Simulation summary

Ag2CuAsSe4 (space group I-4, tetragonal) | PBEsol | calculated band gap: 0.00 eV
cubic AlP | HSE06 | calculated band gap: 2.28 eV [experiment: band gap 2.45 eV (zincblende, 298 K, indirect)]
FeCoB2 (space group Pmn21, orthorhombic) | r2SCAN | calculated band gap: 0.00 eV
TaGaAl2 (space group I4/mmm) | r2SCAN | calculated band gap: 0.00 eV
Nb2TcOs (space group Fm-3m, cubic) | revTPSS | calculated band gap: 0.00 eV
Ba3SrI8 (space group I4/mmm, tetragonal) | HSE06 | calculated band gap: 4.16 eV
Li2Ca4Si4O13 (space group P-1, triclinic) | HSE06 | calculated band gap: 6.28 eV
Sc2TeSe2 (space group Immm, orthorhombic) | HSE06 | calculated band gap: 1.43 eV
LiNb2O5 (space group P-1, triclinic) | r2SCAN | calculated band gap: 0.57 eV
AgPdO2 (space group P2/m, monoclinic) | r2SCAN+rVV10 | calculated band gap: 0.20 eV
KNb4O5F (space group P4/mmm, tetragonal) | r2SCAN | calculated band gap: 0.00 eV
anti-La2O3-type Mg3N2 | HSE06 | calculated band gap: 2.81 eV [experiment: Mg3N2 (Ia-3): band gap 2.8 eV]
As2TeS2 (space group C2, monoclinic) | HSE06 | calculated band gap: 1.64 eV
pyrochlore Cd2Sb2O7 | GW (G0W0@r2SCAN) | calculated band gap: 2.76 eV
CsBeAsO4 (space group Pna21, orthorhombic) | HSE06 | calculated band gap: 6.16 eV
1T-ZrSe2 (space group P-3m1) | r2SCAN+rVV10 | calculated band gap: 0.59 eV [experiment: band gap 1.2 eV (1T)]
Ta2O5 (space group Pnma) | r2SCAN | calculated band gap: 3.56 eV [experiment: Ta2O5 (Amm2): band gap 4.0 eV (powder, diffuse reflectance)]
BaSrSi4O4N4 (space group P1, triclinic) | HSE06 | calculated band gap: 5.75 eV
Ca2BiO2(AsO4) (space group Cmc21, orthorhombic) | r2SCANh | calculated band gap: 4.51 eV
La3ThH8 (space group Pm-3m) | r2SCAN | calculated band gap: 0.00 eV
CaNi4P3 (space group Pnma) | r2SCAN | calculated band gap: 0.00 eV
Ca2NBr (space group R-3m, rhombohedral) | HSE06 | calculated band gap: 3.55 eV
alpha-Al2O3 | r2SCAN | calculated band gap: 7.14 eV [experiment: band gap 9.0 eV (sapphire)]
stannite Cu2ZnGeS4 (space group I-42m) | HSE06 | calculated band gap: 1.64 eV [experiment: band gap 2.25 eV (stannite, 300 K, direct)]
TlPbSe2 (space group Pmmn, orthorhombic) | rev-vdW-DF2 | calculated band gap: 0.00 eV
ZrSnTe4 (space group P2/m, monoclinic) | HSE06 | calculated band gap: 0.00 eV
K2ZrO3 (space group Pnma, orthorhombic) | HSE06 | calculated band gap: 5.29 eV
AgAlSeS (space group Pmm2, orthorhombic) | HSE06 | calculated band gap: 1.90 eV
HfSbTe (space group Immm, orthorhombic) | HSE06 | calculated band gap: 0.00 eV
CuGa2AsS2 (space group I-4m2, tetragonal) | HSE06 | calculated band gap: 1.20 eV
half-Heusler ZrNiBi | r2SCAN | calculated band gap: 0.00 eV
Sm2WN4 (space group Fddd, orthorhombic) | r2SCAN (remark: 4f levels left out) | calculated band gap: 1.55 eV